Computed values

1. bcc Mo: r²SCAN DOS within ~0.2 eV of EF 0.570 states/eV per atom, Fermi-surface average of vF 8.322 10⁵ m/s
2. NbTiC in #156: r²SCAN DOS within ~0.2 eV of EF 0.944 states/eV per atom, Fermi-surface average of vF 2.703 10⁵ m/s, isotropically averaged Drude plasma energy 4.261 eV, intraband plasma frequency ωp (E ∥ ab) 4.291 eV, ωp ∥ c 4.200 eV, direction-averaged resistivity scaling figure of merit (ρ0λ) 8.399 10⁻¹⁶ Ω m²
3. hexagonal SnPt, at 2 GPa: PBEsol DOS within ~0.2 eV of EF 0.359 states/eV per atom, Fermi-surface average of vF 9.797 10⁵ m/s, modulus of rigidity (Hill average) 48.33 GPa, Hill-averaged Young's modulus 131.6 GPa, stiffness matrix element C11 196.2 GPa, stiffness matrix element C12 148.6 GPa
4. Co₂IrNb in #123: PBE DOS within ~0.2 eV of EF 0.809 states/eV per atom, Fermi-surface average of vF 3.185 10⁵ m/s
5. Sc2C in R-3m, on the lattice of Y2C: LDA (VWN) DOS within ~0.2 eV of EF 1.322 states/eV per atom, Fermi-surface average of vF 1.859 10⁵ m/s
6. Al₃AgPtRh in #99, at the lattice parameters of RhPtNiAl₃: PBEsol DOS within ~0.2 eV of EF 0.356 states/eV per atom, isotropically averaged Drude plasma energy 5.442 eV, intraband plasma frequency ωp (E ∥ ab) 5.840 eV, ωp ∥ c 4.543 eV, direction-averaged resistivity scaling figure of merit (ρ0λ) 11.46 10⁻¹⁶ Ω m², in-plane ρλ product 9.952 10⁻¹⁶ Ω m²
7. Al₂RhRu in #123: PBE DOS within ~0.2 eV of EF 0.417 states/eV per atom, Fermi-surface average of vF 5.524 10⁵ m/s
8. VTaC₂ in #187: r²SCAN DOS within ~0.2 eV of EF 0.554 states/eV per atom, Fermi-surface average of vF 4.589 10⁵ m/s, isotropically averaged Drude plasma energy 5.442 eV, intraband plasma frequency ωp (E ∥ ab) 4.645 eV, ωp ∥ c 6.760 eV, direction-averaged resistivity scaling figure of merit (ρ0λ) 8.629 10⁻¹⁶ Ω m²
9. 211 MAX phase AlNb₂C: rev-vdW-DF2 DOS within ~0.2 eV of EF 0.396 states/eV per atom
10. hcp Li in #194, uniaxial [0001] strain of +3%: r²SCAN DOS within ~0.2 eV of EF 0.451 states/eV per atom, Fermi-surface average of vF 8.625 10⁵ m/s, isotropically averaged Drude plasma energy 6.749 eV, intraband plasma frequency ωp (E ∥ ab) 6.838 eV, ωp ∥ c 6.569 eV, direction-averaged resistivity scaling figure of merit (ρ0λ) 9.992 10⁻¹⁶ Ω m²; vs measured: unstrained Li (Im-3m): plasma energy 6.4 eV (by fitting optical data)
11. rock-salt LaS in Fm-3m, +2% biaxial strain in the (001) plane: PBEsol DOS within ~0.2 eV of EF 0.587 states/eV per atom, Fermi-surface average of vF 6.751 10⁵ m/s, isotropically averaged Drude plasma energy 5.675 eV, intraband plasma frequency ωp (E ∥ ab) 5.586 eV, ωp ∥ c 5.847 eV, direction-averaged resistivity scaling figure of merit (ρ0λ) 11.35 10⁻¹⁶ Ω m²
12. PtPbSeTe in #160: PBEsol DOS within ~0.2 eV of EF 0.423 states/eV per atom, Fermi-surface average of vF 7.194 10⁵ m/s